Computed values

* Cs2CaZn2S4 (C2/m), on the lattice of Cs2CaCd2S4: optB88-vdW computed minimum direct band gap 2.264 eV
* cubic PdCd (Pm3̄m, #221): hybrid DFT (HSE06) volume per atom 17.2 Å^3/atom [experiment: PdCd (P4/mmm): volume = 16.64 Å³/atom (diffraction)]
* triclinic C₅₂H₄₆S₄ (P1̄, #2): HSE06+D3 (remark: doubtful) conduction-band effective mass 2.31 mₑ
* rhombohedral TiNBr (R3̄m, #166), +0.75% biaxial strain in the (0001) plane: r2SCAN+D3(BJ) direction-averaged hole mass mh (harmonic mean) 1.212 mₑ, strain energy Es 1.188 meV atom⁻¹, ⟨σ∥⟩ (tension positive) 1.713 GPa